Calculated properties

We ran PET-MAD-S 1.6 (machine-learned potential) on Ba2ZrTiO6 (P4/mmm) (+1% uniaxial strain along [110]) and found that its average volume per atom is 13.9 A^3/atom. When TaTiRu2Co2 (Imm2, #44) (-4.5% isotropic strain within the (010) plane) is calculated with GGA-PBEsol, the average volume per atom is 12.9 A^3/atom. We ran GGA-PBE on RhCoAs (Pnma, #62) (ε_[010] = +2.4%, uniaxial) and found that its average volume per atom is 13.3 A^3/atom. When unstrained RhCoAs (Pnma) is measured, the volume is 12.99 Å³/atom (diffraction). We ran GGA-PBE on KHTa2O6 (R3) and found that its average volume per atom is 14.9 A^3/atom. When PtNi3Si4 (Pm, #6) is calculated with revPBE, the average volume per atom is 13.2 A^3/atom. We ran GGA-PBEsol on SiGe7 (P3m1, #156) and found that its average volume per atom is 22.5 A^3/atom. We ran GGA-PBEsol on SrBaPb2S6 (I-42m) (at 2 GPa) and found that its average volume per atom is 26.6 A^3/atom. When NbAg (Cmmm, #65) is calculated with PBE+rVV10L, the average volume per atom is 17.5 A^3/atom. We ran PET-OMat-S (machine-learned potential) on RuFe2Pt (P4/mmm, #123) (ε_[110] = +0.8%, uniaxial) and found that its average volume per atom is 13.2 A^3/atom. We ran PBE+D3(BJ) on InS (P63/mmc) (started as P63/mmc) and found that its average volume per atom is 26.1 A^3/atom. In the lab, InS (Pnnm) shows a volume of 23.29 Å³/atom (diffraction). We ran PBE+D3(BJ) on MoWS4 (C2/m) and found that its average volume per atom is 17.3 A^3/atom. We ran MACE-MPA-0+D3(BJ) (machine-learned potential) on 3R-molybdenum disulphide (R3m, #160) (pressurized to 2 GPa) and found that its average volume per atom is 17.0 A^3/atom. Experiment gives MoS2 (R3m) at ambient pressure a volume of 17.68 Å³/atom (diffraction).